Calculated properties

When unstrained Ba2CaIrO6 (Fm-3m) is measured, the volume is 14.63 Å³/atom (298 K, diffraction).
Task: estimate the DFT-PBE result for double perovskite Ba2CaIrO6 ([001] axis strained uniaxially by +0.8%) (remark: not the ground state).
Answer: volume per atom 15.1 Å³ per atom

Experiment gives unstrained WN (P-6m2) a volume of 10.23 Å³/atom (diffraction).
Task: estimate the DFT-PBEsol result for hexagonal WN (space group P6_3mc, no. 186) (under biaxial strain of +1% in the (0001) plane).
Answer: volume per atom 11.7 Å³ per atom

Experimentally, unstrained SiC (P3m1) has a volume of 10.35 Å³/atom (diffraction).
Task: estimate the MACE-MPA-0 (machine-learned potential) result for 14H-SiC (space group P3m1) (+1.5% biaxial strain in the (10-10) plane).
Answer: volume per atom 10.8 Å³ per atom

Q: What does PET-OMAD-S (machine-learned potential) give for orthorhombic GaAl2As3 (space group Imm2, no. 44)?
A: The volume per atom is 22.9 Å³ per atom.

Task: estimate the MACE-MPA-0 (machine-learned potential) result for monoclinic ordered Sc0.25In0.25Al0.5N (space group Pm, no. 6).
Answer: volume per atom 12.7 Å³ per atom

Task: estimate the DFT-PBEsol result for rhombohedral ordered Zn0.5Cd0.5Ga0.5Al1.5O4 (space group R3m, no. 160) (under biaxial strain of +1.5% in the (0001) plane).
Answer: volume per atom 10.4 Å³ per atom

Experiment gives TiN (Fm-3m) a volume of 9.51 Å³/atom (diffraction).
Task: estimate the DFT-PBEsol result for δ-TiN.
Answer: volume per atom 9.3 Å³ per atom

Task: estimate the DFT-PBEsol result for orthorhombic SnHgSeTe (space group Pmm2, no. 25) ([010] axis strained uniaxially by +1.5%).
Answer: volume per atom 27.3 Å³ per atom

Q: What does rigid-ion Morse (force field) give for cubic ordered Ba0.5Ca0.5TiO3 (space group Fm-3m, no. 225)?
A: The volume per atom is 12.2 Å³ per atom.

Task: estimate the DFT (r2SCAN) result for Sc3AlN4 (space group R-3m).
Answer: volume per atom 10.6 Å³ per atom

Task: estimate the PET-MAD-S 1.6 (machine-learned potential) result for orthorhombic ordered Hf0.25Ti0.75Si (space group Pmmm, no. 47) (under biaxial strain of -0.5% in the (001) plane).
Answer: volume per atom 15.1 Å³ per atom

Task: estimate the DFT-PBEsol result for trigonal HfMoN2 (space group P-3m1, no. 164).
Answer: volume per atom 10.7 Å³ per atom

As measured, NiSi (Pnma) has a volume of 12.09 Å³/atom (diffraction).
Task: estimate the DFT (r2SCAN) result for NiSi (space group Pmmn).
Answer: volume per atom 11.3 Å³ per atom

Task: estimate the PET-OMat-S (machine-learned potential) result for orthorhombic In2CuP (space group Cmcm, no. 63).
Answer: volume per atom 21.9 Å³ per atom

As measured, unstrained FeS2 (Pnnm) has a volume of 13.61 Å³/atom (diffraction).
Task: estimate the DFT (LDA) result for marcasite FeS2 (space group Pnnm) (-1.5% biaxial strain in the (001) plane).
Answer: volume per atom 12.4 Å³ per atom

Measurements on Mo (Im-3m) at ambient pressure find a volume of 15.58 Å³/atom (diffraction).
Q: What does DFT-PBEsol give for Mo (space group Im-3m) (at 6 GPa)?
A: The volume per atom is 15.0 Å³ per atom.